{"compound": "MgCdHF3", "space_group": "Cmcm, no. 63", "method": "PET-OMat-S (machine-learned potential)", "atomic volume [Å3/atom]": 13}
{"compound": "ScGaO3", "space_group": "R3c, no. 161", "system": "-3% [0001] uniaxial strain, lateral dimensions fixed", "method": "PBE", "remark": "doubtful", "directionally averaged hole effective mass (harmonic mean) [m_0]": 2.001}
{"compound": "WSiC2", "space_group": "P63mc, no. 186", "system": "(0001) in-plane biaxial strain of +1.5%", "method": "PET-OMat-S (machine-learned potential)", "atomic volume [Å3/atom]": 12}
{"compound": "TaNbC2", "space_group": "Pmm2, no. 25", "method": "r²SCAN", "atomic volume [Å3/atom]": 12}
{"compound": "Co4B3", "space_group": "C2/c, no. 15", "system": "+3% biaxial (100) strain at constant perpendicular cell length", "method": "MACE-MPA-0 (machine-learned potential)", "strain energy [meV atom⁻¹]": 23.17, "mean in-plane stress σ∥ (positive = tensile) [GPa]": 13.59}
{"compound": "LiMgN", "space_group": "Pnma", "system": "-1.5% biaxial strain in the (100) plane", "method": "PBEsol", "a [Å]": 7.209, "b-axis length [Å]": 3.428, "c lattice constant [Å]": 4.915, "ρ_calc [g/cm^3]": 2.475, "mean nearest-neighbour (NN) spacing [Å]": 2.081, "minimum first-shell distance around Mg [Å]": 2.089, "measured": "LiMgN (Pnma): a = 7.159, b = 3.507, c = 5.014 Å (powder, on the paper's own axes); unstrained LiMgN (antifluorite type): density 2.41 g/cm³"}
{"compound": "Ni3Bi4", "space_group": "C2/m, no. 12", "system": "(001) in-plane biaxial strain of +1%", "method": "LDA", "density of states N(E) averaged over approximately EF ± 0.2 eV [states/eV per atom]": 0.526}
{"compound": "LaCeNiO4", "space_group": "I4mm, no. 107", "system": "(001) in-plane biaxial strain of +1.5%", "method": "PET-OMat-S (machine-learned potential)", "remark": "doubtful: it relaxed to a cell whose proportions differ from the given one's by over 8%", "strain energy [meV atom⁻¹]": 3.636, "mean in-plane stress σ∥ (positive = tensile) [GPa]": 2.853}
{"compound": "ZrTaWSi6", "space_group": "P2, no. 3", "method": "PBEsol", "minimum first-shell distance around W [Å]": 2.565, "longest W–neighbour distance in the first coordination sphere [Å]": 2.822}
{"compound": "TaVCrC", "space_group": "P-3m1, no. 164", "method": "r²SCAN", "remark": "doubtful: it includes the strain energy of another functional's geometry", "formation enthalpy [eV atom⁻¹]": 0.0}
{"compound": "Sb4Se3Te3", "space_group": "C2/m, no. 12", "method": "rev-vdW-DF2", "atomic volume [Å3/atom]": 31}
{"compound": "WS2", "system": "nanosheet, uniaxial strain εyy = -0.75%, y in-plane and ⊥ shortest lattice vector", "method": "PBE", "in-plane strain perpendicular to the loading direction [%]": 0.123}
{"compound": "SnGe7Se8", "space_group": "Cm, no. 8", "system": "+2.4% biaxial (001) strain at constant perpendicular cell length", "method": "r²SCAN+rVV10", "mean nearest-neighbour (NN) spacing [Å]": 2.565, "minimum first-shell distance around Se [Å]": 2.540, "longest Se–neighbour distance in the first coordination sphere [Å]": 2.776}
{"compound": "Nb2ZrMoO8", "space_group": "Pmm2", "method": "PET-OMat-S (machine-learned potential)", "K0 [GPa]": 182}
{"compound": "TiGeSiO6", "space_group": "P2, no. 3", "system": "uniaxial [010] strain of -3%", "method": "HSE06", "calculated lowest direct band-gap energy E_dir [eV]": 6.143}
{"compound": "LaMg2", "space_group": "Fd-3m, no. 227", "system": "lattice fixed to that of LaAl2", "method": "r²SCAN", "mean nearest-neighbour (NN) spacing [Å]": 3.038, "average nearest-neighbor distance at the 6-coordinate Mg site [Å]": 2.873}
{"compound": "CrMoN2", "space_group": "Pmm2, no. 25", "method": "PBE", "density of states N(E) averaged over approximately EF ± 0.2 eV [states/eV per atom]": 0.650, "Fermi-surface average of vF [10⁵ m/s]": 3.436}
{"compound": "WMoS4", "space_group": "P-6m2, no. 187", "system": "+2.4% [11-20] uniaxial strain, lateral dimensions fixed", "method": "PBE+D3(BJ)", "remark": "without LO-TO splitting", "highest phonon wavenumber at q = 0 (without LO–TO splitting) [cm^-1]": 461}
{"compound": "RuCo2Si6", "space_group": "P-3m1, no. 164", "system": "(11-20) in-plane biaxial strain of +2%", "method": "LDA", "calculated energy gap [eV]": 0.0}
{"compound": "BiPb", "space_group": "R-3m, no. 166", "method": "r²SCAN", "Fermi-surface average of vF [10⁵ m/s]": 13.17}
{"compound": "Al2InGaTeSe3", "system": "nanosheet, -2% equibiaxial in-plane strain", "method": "LDA", "calculated energy gap [eV]": 1.6}
{"compound": "WMoRu6", "space_group": "P-6m2", "system": "-1.5% biaxial strain in the (11-20) plane", "method": "PBE", "a [Å]": 5.453, "c lattice constant [Å]": 4.295, "ρ_calc [g/cm^3]": 13.13, "mean nearest-neighbour (NN) spacing [Å]": 2.667, "minimum first-shell distance around Mo [Å]": 2.664, "longest Mo–neighbour distance in the first coordination sphere [Å]": 2.782}
{"compound": "Sc5Al2N7", "space_group": "R-3m, no. 166", "method": "PET-OMat-S (machine-learned potential)", "atomic volume [Å3/atom]": 11}
{"compound": "BaPbRu2O6", "space_group": "I-42m, no. 121", "method": "LDA", "calculated energy gap [eV]": 0.0}
{"compound": "LuBiAl2O6", "space_group": "R3, no. 146", "system": "+2.4% biaxial (0001) strain at constant perpendicular cell length", "method": "HSE06@PBE", "calculated energy gap [eV]": 4.2}
{"compound": "Ba2GaTaO6", "space_group": "P4/mmm, no. 123", "system": "(100) in-plane biaxial strain of +2.4%", "method": "PBEsol", "atomic volume [Å3/atom]": 14}
{"compound": "FeTaP2I2", "space_group": "P-6m2, no. 187", "system": "(0001) in-plane biaxial strain of +1.6%", "method": "PBE+D3(BJ)", "a [Å]": 3.485, "c lattice constant [Å]": 11.98, "ρ_calc [g/cm^3]": 7.281, "mean nearest-neighbour (NN) spacing [Å]": 2.537, "minimum first-shell distance around Fe [Å]": 2.298, "longest Fe–neighbour distance in the first coordination sphere [Å]": 2.298}
{"compound": "Ge4SSeTe2", "system": "nanosheet", "method": "LDA", "ionisation energy [eV]": 4.3}
{"compound": "GaAlNAs", "space_group": "Pmm2", "system": "+1.5% uniaxial strain along [100], other dimensions held", "method": "r²SCAN", "strain energy [meV atom⁻¹]": 2.346, "stress along the uniaxial loading direction (positive for tension) [GPa]": 3.161}
{"compound": "Cd3ZnSSe3", "space_group": "Pm", "system": "+2.4% biaxial strain in the (001) plane", "method": "PW91", "calculated energy gap [eV]": 0.4}
{"compound": "InGaAlSb3", "space_group": "Imm2, no. 44", "method": "PBEsol", "ρ_calc [g/cm^3]": 5.189, "mean nearest-neighbour (NN) spacing [Å]": 2.692, "a [Å]": 4.427, "b-axis length [Å]": 4.433, "c lattice constant [Å]": 18.81, "average nearest-neighbor distance at the 4-coordinate Sb site [Å]": 2.715}
{"compound": "In3Al3N4P2", "space_group": "P3m1, no. 156", "method": "vdW-DF-cx", "density of states N(E) averaged over approximately EF ± 0.4 eV [states/eV per atom]": 0.084}